DFT results

Experiment gives Li2 S4 Sn1 Sr1 (I-42m) a band gap of 3.1 eV (powder, optical absorption edge). Within HSE06@PBE, Li2 S4 Sn1 Sr1 (I-42m) is found to have a calculated smallest direct gap of 3.561 eV.
Within GLLB-SC, a two-dimensional structure of Bi1 Ge1 Sb1 Te4 is found to have a hole mass (harmonic mean over directions) of 0.600 m_e.
Within GFN1-xTB (tight binding), C4 Ge1 Si3 (Cm) (-2% isotropic strain within the (001) plane) is found to have a calculated band gap of 0.00 eV.
When SrO (Fm-3m) is measured, the highest zone-centre phonon is 227 cm⁻¹ (infrared dielectric response). Within GGA-PBE, rocksalt SrO (Fm-3m) (remark: without LO-TO splitting) is found to have a highest zone-center phonon of 218 cm⁻¹.
Cl1 Cu2 I1 (R-3m) was studied in GFN1-xTB (tight binding), where its shear modulus (Hill average) equals 24.62 GPa, its Young's modulus (Hill average) equals 66.46 GPa, its elastic constant C11 equals 110.1 GPa, its elastic constant C12 equals 59.57 GPa and its elastic constant C13 equals 57.00 GPa.
MgZnO2 (P3m1) (+1% biaxial strain in the (0001) plane) was studied in PET-MAD-S 1.6 (machine-learned potential), where its volume equals 11.9 Å³ per atom.
Within GGA-PBE, Al3 Ni1 Ru1 (I4mm) is found to have a volume of 13.4 Å³ per atom.
CaI2 (Pnnm) was studied in LDA, where its volume equals 37.5 Å³ per atom.
Within LDA, Mg6 S1 Se4 Te1 (P3m1) (remark: doubtful: it includes the strain energy of another functional's geometry) is found to have a formation energy of -1.19 eV per atom.
CoZnCr4O8 (F-43m) was studied in PET-OMat-S (machine-learned potential) (remark: without LO-TO splitting), where its highest zone-center phonon equals 647 cm⁻¹.
Within GGA-PBE, Al2 Co1 Cu1 (P4/mmm) (at 4 GPa) is found to have a magnetic moment of 0.11 μB per atom.
Bi1 Hf2 K1 O6 (I-42m) was studied in GGA-PBEsol, where its electron effective mass equals 0.45 electron masses.